compound & symmetry & case & theory & remark & result & experiment \\
\hline
hafnium tungsten aluminum carbide (Hf₂W₂AlC₃) & P3̄m1 & under biaxial strain of -1.5% in the (0001) plane & SevenNet-l3i5 (machine-learned potential) & - & volume 13.4 Å³ per atom & - \\
Ta3W2N5 & Amm2 & - & rSCAN & doubtful: it includes the strain energy of another functional's geometry & energy of formation -0.91 eV per atom & - \\
MnCoSeTe & P3m1 & - & PBEsol & - & density of states within about 0.2 eV of the Fermi level 0.830 states/eV per atom; mean Fermi velocity 3.049 10⁵ m/s; spin polarisation near the Fermi level -9.93 %; largest spin moment on one atom 3.332 μB & - \\
orthorhombic CdP₂ & - & - & HSE06@PBE & - & computed band gap 2.09 eV & CdP2 (phase not stated): band gap 1.93 eV (approximate) \\
rhombohedral CsGeBr₃ & R3m & - & GW (G0W0@PBE) & - & computed smallest direct gap 1.049 eV & - \\
lanthanum bismuth antimonide (La₄BiSb₃) & Pm3̄m & [001] axis strained uniaxially by -0.75% & PBE+D3(BJ) & - & volume 34.1 Å³ per atom & - \\
Al₃P₂As & P3m1 & - & PET-MAD-S 1.6 (machine-learned potential) & - & bulk modulus 75 GPa & - \\
W & Im3̄m & - & PBEsol & - & elastic constant C44 152.3 GPa; Poisson's ratio (Hill average) 0.289; longitudinal speed of sound in a polycrystal 5.246 km/s; transverse speed of sound in a polycrystal 2.855 km/s; elastic Debye temperature 378.7 K & C44 151 GPa (bcc, single crystal, 298 K), Poisson's ratio 0.283 (298 K), longitudinal speed of sound 5.22 km/s (polycrystal, 295 K), transverse speed of sound 2890 m/s (298 K, annealed), Debye temperature 400 K (bcc) \\